Calculated properties

Task: estimate the rVV10 result for stannous fluoride in C2/m.
Answer: cell volume per atom 16.1 Å3/atom
Experiment gives SnF2 (P212121) a volume of 18.11 Å³/atom (diffraction).

Q: What does DFT-LDA give for CdZn4SeTe4 in R3m?
A: The CBM effective mass is 0.07 m0.

Q: What does HISS+SOC give for Mg3Ir2ZnSi2 in P3m1?
A: The calculated VBM–CBM gap is 0.00 eV.

Task: estimate the HSE result for zinc telluride in P6422.
Answer: lattice parameter a 4.313 Å, unit-cell parameter c 9.730 Å, theoretical density 6.133 g/cm3, average nearest-neighbor distance ⟨dNN⟩ 2.698 Å, min. Zn–1NN distance 2.698 Å and distance from Zn to its farthest first-shell neighbor 2.698 Å
In the lab, ZnTe (zincblende, F-43m) shows a density of 5.72 g/cm³ (300 K).

Task: estimate the GGA-PBEsol result for AlB3N3As in Cm.
Answer: electronic density of states near the Fermi level (within about 0.2 eV) 0.176 states/eV per atom

Q: What does MACE-MPA-0 (machine-learned potential) give for wolframite-type gallium tantalate?
A: The cell volume per atom is 11.0 Å3/atom.

Q: What does HLE17 give for ordered Hg0.2Zn0.8S in I-4 ((001)-plane biaxial strain: +1.6%, cell clamped out of plane)?
A: The calculated Eg (direct) is 2.309 eV.

Task: estimate the PET-MAD-S 1.6 (machine-learned potential) result for copper indium diselenide in I-42m.
Answer: polycrystalline shear modulus in the Voigt-Reuss-Hill approximation 9.76 GPa, Hill-averaged Young's modulus 25.69 GPa, c11 38.25 GPa, c12 27.18 GPa, c13 13.66 GPa and c33 30.41 GPa
In the lab, CuInSe2 (I-42d) shows a shear modulus of 21.81 GPa (polycrystal, 295 K, from pulse-echo speeds of sound). In the lab, CuInSe2 (chalcopyrite, I-42d) shows a Young's modulus of 68.8 GPa (ultrasound).